When Sc5Y2N7 [R-3m] is calculated with PBE, the density is 4.777 g/cm3, the mean nearest-neighbour (NN) spacing is 2.304 Å, the cell parameter a is 3.277 Å, the cell length c is 56.15 Å and the average of the 6 shortest interatomic distances from the Y site is 2.384 Å.
We ran r2SCAN on Mo₃Ti [R3̄m] and found that its density is 8.899 g/cm3, its mean nearest-neighbour (NN) spacing is 2.711 Å, its cell parameter a is 8.821 Å, its cell length c is 2.789 Å and its average of the 8 shortest interatomic distances from the Ti site is 2.730 Å.
We ran PBEsol on WSe₃ [P2₁/c] and found that its density is 7.754 g/cm3, its mean nearest-neighbour (NN) spacing is 2.396 Å, its cell parameter a is 6.268 Å, its b-axis lattice constant is 6.189 Å, its cell length c is 9.344 Å and its conventional unit cell angle β is 96.17 degrees.
We ran PBE on argutite (GeO₂) and found that its density is 5.928 g/cm3, its mean nearest-neighbour (NN) spacing is 1.903 Å, its cell parameter a is 4.488 Å, its cell length c is 2.911 Å and its d_min(Ge–any atom) is 1.903 Å. In experiments on it, the density is 6.24 g/cm³ (tetragonal) and a = 4.403, c = 2.865 Å (rutile).
We ran PBEsol on CrTaN₂ [P6̄] and found that its density is 10.85 g/cm3, its mean nearest-neighbour (NN) spacing is 2.026 Å, its cell parameter a is 5.015 Å, its cell length c is 5.502 Å and its average of the 6 shortest interatomic distances from the Cr site is 2.043 Å.
When tetragonal TiBaO₃ [P4mm] is calculated with r2SCAN, the density is 5.967 g/cm3, the mean nearest-neighbour (NN) spacing is 2.085 Å, the cell parameter a is 3.972 Å, the cell length c is 4.113 Å and the d_min(Ti–any atom) is 1.821 Å. When TiBaO3 (P4mm) is measured, the density is 6.017 g/cm³ and a = 3.992, c = 4.032 Å (tetragonal perovskite).
We ran PBEsol on Ni₃Pt₂Co₃ [P4mm] and found that its density is 13.20 g/cm3, its mean nearest-neighbour (NN) spacing is 2.534 Å, its cell parameter a is 3.600 Å, its cell length c is 7.213 Å and its average of the 12 shortest interatomic distances from the Co site is 2.541 Å.
When MgAl2H8 [P-3m1] is calculated with rev-vdW-DF2, the density is 1.046 g/cm3, the mean nearest-neighbour (NN) spacing is 1.642 Å, the cell parameter a is 5.228 Å, the cell length c is 5.793 Å and the average of the 4 shortest interatomic distances from the Al site is 1.620 Å. In the lab, MgAl2H8 (P-3m1) shows a density of 1.1 g/cm³ and a = 5.195, c = 5.854 Å (trigonal).
We ran PBE+D3(BJ) on Al₂NP [Amm2] and found that its density is 2.889 g/cm3, its mean nearest-neighbour (NN) spacing is 1.961 Å, its cell parameter a is 3.785 Å, its b-axis lattice constant is 5.173 Å, its cell length c is 5.810 Å and its avg. 1NN shell distance (Al site) is 1.900 Å.
When Ga3AlO6 [R-3] is calculated with PBEsol, the density is 5.836 g/cm3, the mean nearest-neighbour (NN) spacing is 1.906 Å, the cell parameter a is 4.948 Å and the cell length c is 26.75 Å.
We ran PBE on fluorite-type SrCl2 [Fm-3m] and found that its density is 3.010 g/cm3, its mean nearest-neighbour (NN) spacing is 3.051 Å, its cell parameter a is 7.046 Å and its average of the 4 shortest interatomic distances from the Cl site is 3.051 Å. Experiment gives it a density of 3.05 g/cm³ (given as specific gravity) and a = 6.971 Å (diffraction).
We ran r2SCAN on Sc4Al3N7 [R-3m] (R-3m order with 43% unlike pairs) and found that its density is 4.222 g/cm3, its mean nearest-neighbour (NN) spacing is 2.137 Å, its cell parameter a is 3.062 Å and its cell length c is 52.15 Å.
We ran PBEsol on Tl₂Pb₃O₅F₂ [I4/mmm] and found that its density is 9.492 g/cm3, its mean nearest-neighbour (NN) spacing is 2.335 Å, its cell parameter a is 4.266 Å, its cell length c is 22.08 Å and its average of the 6 shortest interatomic distances from the Tl site is 2.206 Å.
We ran PBE on AlScO₃ [R3c] and found that its density is 3.950 g/cm3, its mean nearest-neighbour (NN) spacing is 1.931 Å, its cell parameter a is 5.111 Å, its cell length c is 13.37 Å and its average of the 6 shortest interatomic distances from the Al site is 1.949 Å. Measurements on AlScO3 (perovskite, Pnma) find a density of 4.28 g/cm³.
When VInCa₂O₆ [P4/mmm] is calculated with r2SCAN, the density is 4.587 g/cm3, the mean nearest-neighbour (NN) spacing is 2.074 Å, the cell parameter a is 3.968 Å, the cell length c is 7.859 Å and the average of the 12 shortest interatomic distances from the Ca site is 2.801 Å.
We ran PBEsol on HScO₂ [Pa3̄] and found that its density is 3.706 g/cm3, its mean nearest-neighbour (NN) spacing is 1.444 Å, its cell parameter a is 5.189 Å and its average of the 6 shortest interatomic distances from the Sc site is 2.138 Å. When HScO2 (orthorhombic, Cmcm) is measured, the density is 3020 kg/m³, or 3.02 g/cm³.